Calculations on Ti2Ta5 (I4/mmm) (-3.6% equibiaxial strain in (100)) with SG4 yield a volume per atom of 17.1 Å^3/atom.
With r²SCAN, we obtain for Ni2Ag2In5Bi (P3m1) (-3% equibiaxial strain in (0001)) (remark: doubtful) a DOS within ~0.2 eV of EF of 0.450 states/eV per atom and a strain energy of 13.14 meV per atom.
With BEEF-vdW, we obtain for ordered Mg0.5Zn0.5Se (P4/mmm) a softest optical mode frequency at q = 0 (negative if unstable) of -30.31 cm-1.
In the lab, SnO2 (Pbcn) shows a band gap of 3.74 eV (film, optical transmission). Calculations on α-PbO2-type stannic oxide (Pbcn) (uniaxial strain ε = +1.2% along [001]) with LDA yield a computed band gap of 1.21 eV.
With HSEsol, we obtain for Ru3CoNiAl5 (P4mm) (at 8 GPa) a DOS within ~0.2 eV of EF of 0.309 states/eV per atom.
With LDA, we obtain for ordered Hg0.75Zn0.25S0.5Te0.5 (P3m1) (-2.4% equibiaxial strain in (0001)) a strain energy of 10.07 meV per atom and a half-trace of the in-plane stress tensor (compression negative) of -2.352 GPa.
Calculations on ordered In0.25Al0.75Sb0.5As0.5 (R3m) (-2.25% equibiaxial strain in (0001)) with HSE06 yield a computed minimum direct band gap of 0.358 eV, a strain energy of 11.50 meV per atom and a half-trace of the in-plane stress tensor (compression negative) of -3.102 GPa.
Calculations on TiW2Al5 (P4/mmm) (uniaxial strain ε = +1% along [110]) with MACE-MPA-0 (machine-learned potential) yield a strain energy of 1.149 meV per atom and a stress along the uniaxial loading direction (positive for tension) of 2.437 GPa.
With HSE06, we obtain for Li2HgSiS2Se2 (C2) a density of 4.270 g/cm3 and a nearest-neighbor distance averaged over all atoms of 2.311 Å.
Calculations on Fe2OsB3 (R32) with PBEsol+SOC yield a DOS within ~0.2 eV of EF of 0.396 states/eV per atom.
With M06-SX, we obtain for PI5 (P4/nmm) (at 8 GPa) a computed band gap of 0.00 eV.
Calculations on Hg7S2Te5 (R3m) (at 1.5 gigapascals) with r²SCAN yield a ΔV/V of -3.164 %.
With rev-vdW-DF2, we obtain for ordered Ta0.125Nb0.875 (I4/mmm) a DOS within ~0.2 eV of EF of 1.472 states/eV per atom.
Calculations on TiVGe4 (F222) with r²SCAN yield an a of 4.924 Å, a b lattice parameter of 8.504 Å, a c of 8.662 Å, a density of 7.128 g/cm3, a nearest-neighbor distance averaged over all atoms of 2.588 Å and a shortest Ti nearest-neighbour distance of 2.590 Å.
Experiment gives CrP (Pnma) a volume of 12.47 Å³/atom (diffraction). Calculations on CrP (chromium monophosphide) (I41md) with SOGGA11 yield a volume per atom of 13.0 Å^3/atom.
Calculations on Mg2SnSe4 (Fd-3m) with MACE-MPA-0 (machine-learned potential) yield a volume per atom of 25.6 Å^3/atom.
Calculations on Ag2ZnSnS4 (silver zinc tin sulfide) (Aem2) with WC yield a ΔHf of -0.38 eV/atom.
With PBEsol+DMFT, we obtain for TiAlMo5 (Fmm2) a maximum dynamically screened moment of a d shell in the paramagnetic state of 0.144 Bohr magnetons, a max. d-shell μ_inst of 1.759 Bohr magnetons and a quasiparticle mass renormalization of 1.129.
With HSE06, we obtain for SnReSe4 (C2/m) (remark: doubtful: it includes the strain energy of another functional's geometry) a ΔHf of -0.24 eV/atom.
Calculations on PbBi2HfO6 (R3) with WC yield a computed band gap of 2.16 eV.
With EAM (force field), we obtain for TiTaFePt (F-43m) a vL (polycrystal) of 3.968 km s⁻¹, a transverse sound velocity vt of the polycrystalline aggregate of 1.430 km s⁻¹ and a ΘD (elastic) of 195.0 K.
Calculations on Ge2C3 (Imma) with HISS yield a DOS within ~0.2 eV of EF of 0.189 states/eV per atom.
Calculations on RuRh2In3 (I4/mmm) with PBEsol yield a volume per atom of 16.2 Å^3/atom.
With PBEsol, we obtain for InScO3 (R3m) a volume per atom of 12.8 Å^3/atom.
Calculations on Pd3Ag2Pb (Cmmm) with PET-OMat-S (machine-learned potential) yield a softest optical mode frequency at q = 0 (negative if unstable) of 70.45 cm-1.
With HLE17, we obtain for C6HBr2N3O6 (C2) (at 4.5 gigapascals) a computed band gap of 2.25 eV.
With rev-vdW-DF2, we obtain for TiMoS2Te2 (P-6m2) (+2.25% equibiaxial strain in (0001)) a volume per atom of 22.3 Å^3/atom.
Calculations on Bi2SSe2 (C2/m) (at 0.5 gigapascals) with r²SCAN+rVV10 yield an electron band mass of 0.21 m_0.
With r²SCAN, we obtain for MnFe3Co3 (Fmm2) (+2.4% [010] uniaxial strain, lateral dimensions fixed) a DOS within ~0.2 eV of EF of 0.556 states/eV per atom, a near-EF spin polarization of -46.98 %, a maximum site-projected spin moment of 3.447 Bohr magnetons, a strain energy of 5.937 meV per atom and a stress along the uniaxial loading direction (positive for tension) of 6.556 GPa.
Calculations on Sr4RhAg3 (R-3m) with PET-MAD-S 1.6 (machine-learned potential) (remark: without LO-TO splitting) yield a highest-frequency Γ mode without LO–TO splitting of 133 cm-1.
With r²SCAN+D3(BJ)-ATM, we obtain for CCl3F3Si (C2/m) (uniaxial strain ε = +2.4% along [100]) (remark: doubtful) an electron band mass of 2.14 m_0.
With r²SCAN, we obtain for AgNa2AsS4 (Pmn21) an electron band mass of 0.36 m_0.